Q: What does PBE+D3(BJ) give for ordered Hf₀.₅Zr₀.₅SSe (space group P3m1, No. 156)?
A: The calculated band gap is 0.45 eV.

Task: estimate the HSE03 result for Sc₄AlBN₆ (space group P3m1, No. 156).
Answer: calculated band gap 2.79 eV

Q: What does WC give for a two-dimensional structure of Sn₂NBr (in-plane uniaxial ε = -0.8%, ⊥ shortest lattice translation)?
A: The electron affinity is 4.93 eV.

Task: estimate the DFT (PBE) result for CaCuOS (space group Cmcm, No. 63).
Answer: density 4.054 g/cm³, mean distance to the nearest neighbour 2.186 Å, lattice constant a 3.449 Å, lattice constant b 12.62 Å, lattice constant c 5.710 Å and mean distance from the Cu site to its 2 nearest neighbours 2.034 Å

Q: What does DFT (r2SCAN) give for a sheet of PdTiMoSe6?
A: The density of states within about 0.2 eV of the Fermi level is 0.211 states/eV per atom.

Task: estimate the SevenNet-0 (machine-learned potential) result for LaLuTi₂O₆ (space group I-42m, No. 121) (remark: without LO-TO splitting).
Answer: highest zone-center phonon 608 cm-1

Q: What does DFT (PBEsol) give for Sr₂VSnS₆ (space group P-3m1, No. 164) (at a pressure of 1.5 GPa)?
A: The volume is 21.2 Å³/atom.

Task: estimate the AM05 result for ordered Mg₀.₅Zn₀.₅O (space group P3m1, No. 156) (biaxially strained by -3.6% in the (0001) plane).
Answer: hole mass (harmonic mean over directions) 0.848 m_e, energy relative to the unstrained cell 25.34 meV/atom and mean in-plane stress, positive in tension -9.465 GPa

Q: What does CHGNet 0.3.0 (machine-learned potential) give for TaSbO5 (space group I4mm) (remark: without LO-TO splitting)?
A: The highest zone-center phonon is 941 cm-1.

Task: estimate the DFT (r2SCAN) result for Ru₁₁Ni (space group P-6m2, No. 187).
Answer: density of states within about 0.4 eV of the Fermi level 0.882 states/eV per atom

In the lab, Sr2CaWO6 (P21/c) shows a band gap of 3.51 eV (double perovskite, powder, optical gap quoted from earlier work).
Task: estimate the DFT (PBE) result for Sr₂CaWO₆ (space group P2₁/c, No. 14).
Answer: calculated band gap 3.22 eV

Task: estimate the DFT (PBEsol) result for hexagonal InGaO₃ (constrained to the LuGaO₃ lattice).
Answer: hole mass (harmonic mean over directions) 1.484 m_e

Q: What does DFT (PBE) give for Ga₃Al₃AsSb₅ (space group P3m1, No. 156)?
A: The volume is 29.4 Å³/atom.

Q: What does GFN1-xTB (tight binding) give for SnSi3 (space group P-4m2)?
A: The shear modulus (Hill average) is 32.37 GPa, the Young's modulus (Hill average) is 85.59 GPa, the elastic constant C11 is 128.0 GPa, the elastic constant C12 is 44.39 GPa, the elastic constant C13 is 65.31 GPa and the elastic constant C33 is 116.3 GPa.

Q: What does revPBE give for Ge₂VSbTe₅ (space group P3m1, No. 156) (biaxially strained by -0.8% in the (0001) plane)?
A: The density of states within about 0.2 eV of the Fermi level is 0.437 states/eV per atom, the spin polarisation near the Fermi level is 89.83 % and the largest spin moment on one atom is 2.152 μB.

Q: What does DFT (PBEsol) give for ordered In₀.₁₂₅Al₀.₈₇₅ (space group P4/mmm, No. 123)?
A: The density of states within about 0.2 eV of the Fermi level is 0.385 states/eV per atom.